Mn1 Rh1 Te1 (F4̄3m); WC; volume 18.7 Å³ per atom
Hg4 Se1 Te5 Zn2 (Cm); DFT-r2SCAN; calculated band gap 0.00 eV
Ti8Ru3Cu5 (P4mm); DFT-HSE06; energy of formation -0.18 eV per atom
Ag1 Rh7 (Fm3̄m), (001) biaxial strain, ε_∥ = +2.4%, ε_⊥ = 0; DFT-r2SCAN; mean distance to the nearest neighbour 2.745 Å; shortest distance from Rh to its first shell of neighbours 2.745 Å; longest distance from Rh to its first shell of neighbours 2.777 Å
InGaS3 (P61), at 1.5 GPa; GAM; hole mass (harmonic mean over directions) 2.411 m_e
As1 In2 O6 P1 (R3m); DD-RSH-CAM; calculated smallest direct gap 5.023 eV
Bi1 N3 Pu4 (Pm3̄m); rVV10; net moment 2.50 μB per atom
O1 Ti1 (P6̄2m), -0.75% (0001) biaxial strain; PET-OMat-S (machine-learned potential); volume 10.4 Å³ per atom [observed: unstrained O1 Ti1 (Fm-3m): volume = 9.11 Å³/atom (diffraction)]